DFT results

Task: estimate the DFT (r2SCAN) result for monoclinic MgB2Se2S2 [Cm].
Answer: mean distance from S to its 2 nearest neighbours 1.930 Å and mean distance from Se to its 2 nearest neighbours 2.072 Å

Task: estimate the hybrid DFT (HSE06) result for tetragonal Au2CdSiTe4 [I-4].
Answer: calculated smallest direct gap 0.552 eV and hole mass (harmonic mean over directions) 0.204 m_e

Task: estimate the hybrid DFT (HSE06) result for tetragonal AgRb2VO4 [I-42m] (under 2.5 GPa pressure).
Answer: calculated smallest direct gap 4.404 eV

Task: estimate the DFT-PBEsol result for MgCdIn4O8 [F-43m].
Answer: volume 13 Å³/atom

Q: What does DFT (r2SCAN) give for tetragonal La2SrIn [P4/mmm] (remark: doubtful)?
A: The density of states within about 0.2 eV of the Fermi level is 1.396 states/eV per atom.

Q: What does hybrid DFT (HSE06) give for trigonal Zn4S2SeTe [P3m1]?
A: The calculated smallest direct gap is 1.235 eV and the hole mass (harmonic mean over directions) is 0.318 m_e.

Q: What does DFT (r2SCAN) give for tetragonal BaCuO2 (barium cuprate) [P4/mmm] (remark: without LO-TO splitting)?
A: The highest zone-center phonon is 434 cm-1.

Q: What does DFT (r2SCAN) give for trigonal Pd2RhAl3 [P-3m1]?
A: The volume is 14 Å³/atom.

Task: estimate the SevenNet-l3i5 (machine-learned potential) result for tetragonal Cd2HgS2Te [I-4m2].
Answer: volume 30 Å³/atom

Q: What does DFT (r2SCAN) give for hexagonal TaHfInC [P-6m2]?
A: The formation energy is -0.7 eV/atom.

Q: What does HISS give for monoclinic Ga2AsN [Cm]?
A: The energy of mixing from GaN and GaAs in the P63mc structure is 229.9 meV/atom.

Task: estimate the hybrid DFT (HSE06) result for tetragonal ZrVSb [I4/mmm] (remark: without LO-TO splitting).
Answer: highest zone-center phonon 295 cm-1

Q: What does r2SCAN-L give for tetragonal HfAu2Mg [P4/mmm]?
A: The density of states within about 0.2 eV of the Fermi level is 0.706 states/eV per atom and the mean Fermi velocity is 5.029 10⁵ m/s.

Task: estimate the PET-OMAD-S (machine-learned potential) result for SrCa3Ge4 [Cm] (+2% uniaxial strain along [100]).
Answer: volume 25 Å³/atom

Task: estimate the DFT-PBEsol result for orthorhombic MnTe (manganese telluride) [Cmc21] ((100) biaxial strain, ε = -1.2%).
Answer: longest distance from Te to its first shell of neighbours 2.658 Å and strain normal to the (100) plane 1.420 %

Task: estimate the r2SCAN+SOC result for MgTaCo2 [P4/mmm] (-0.8% biaxial strain in the (001) plane).
Answer: magnetic moment 0.3 μB/atom

Q: What does PBE0 give for monoclinic CsAgLi2Sn2S4 [Cm]?
A: The calculated smallest direct gap is 3.297 eV.

Task: estimate the DFT-PBEsol result for monoclinic PbGe [Cm] (same cell size and shape as SnGe).
Answer: lowest optical phonon at the zone centre (negative if imaginary) 13.99 cm⁻¹

Q: What does TM give for GeSiC2 [P-4m2] (+2.4% biaxial strain in the (001) plane, other dimensions held)?
A: The calculated band gap is 1.5 eV.

Q: What does DFT (r2SCAN) give for monoclinic TiCr5 [C2/m] ((010) biaxial strain, ε = -1.6%)?
A: The lattice constant a is 8.542 Å, the lattice constant b is 4.135 Å, the lattice constant c is 4.905 Å, the density is 7.200 g/cm³, the mean distance to the nearest neighbour is 2.443 Å and the shortest distance from Ti to its first shell of neighbours is 2.452 Å.

Q: What does optB86b-vdW give for Pb3Sn2SeTe4 [I4mm] (at 3 GPa)?
A: The volume is 31 Å³/atom.

Q: What does hybrid DFT (HSE06) give for Pt5Pd [P2/m]?
A: The volume is 15 Å³/atom.

Q: What does LDA (VWN) give for tetragonal TiCo2Pt [P4/mmm] ((001) in-plane biaxial strain of -2.25%, no out-of-plane cell relaxation)?
A: The density of states within about 0.2 eV of the Fermi level is 1.006 states/eV per atom, the mean Fermi velocity is 2.712 10⁵ m/s and the largest spin moment on one atom is 0.000 μB.

Experimentally, ZnIn2S4 (R3m) has a = 3.85, c = 37.06 Å (triply primitive hexagonal cell) and a density of 4.42 g/cm³ ((III)a layered polytype).
Task: estimate the HSE06+D3 result for rhombohedral ZIS.
Answer: lattice constant a 3.880 Å, lattice constant c 36.81 Å, density 4.393 g/cm³, mean distance to the nearest neighbour 2.431 Å, shortest distance from Zn to its first shell of neighbours 2.295 Å and longest distance from Zn to its first shell of neighbours 2.626 Å

Q: What does DFT-PBEsol give for CdTi5 [P-6m2] (at 10 GPa)?
A: The density of states within about 0.2 eV of the Fermi level is 0.904 states/eV per atom.

Task: estimate the DFT (r2SCAN) result for orthorhombic GaAlAsN [Pmc21].
Answer: density 4.838 g/cm³, mean distance to the nearest neighbour 2.079 Å, lattice constant a 3.535 Å, lattice constant b 6.192 Å, lattice constant c 5.820 Å and mean distance from the N site to its 4 nearest neighbours 1.988 Å

Task: estimate the evGW@r2SCAN result for GeH3Cl [Cmc21] (at 1.5 GPa).
Answer: calculated band gap 8.4 eV

Measurements on C6H4ClNO2 (P1) at ambient pressure find a volume of 11.08 Å³/atom (90 K, diffraction).
Task: estimate the rVV10 result for triclinic C6H4ClNO2 [P1] (under 2 GPa pressure).
Answer: volume 10 Å³/atom

Task: estimate the MACE-MPA-0 (machine-learned potential) result for trigonal KNaSbH [P3m1].
Answer: lowest optical phonon at the zone centre (negative if imaginary) 54.57 cm⁻¹

Task: estimate the DFT (r2SCAN) result for In2Ga2AlAs5 [Imm2] (remark: doubtful).
Answer: mean electronic relative permittivity 11.22 and long-wavelength refractive index (mean over directions) 3.349

Q: What does PBEsol+D3 give for MgZn5 [P-6m2] (on the lattice of MgAl5)?
A: The density of states within about 0.2 eV of the Fermi level is 0.306 states/eV per atom.

Task: estimate the HISS result for rhombohedral Hg3ZnTe4 [R3m].
Answer: volume 33 Å³/atom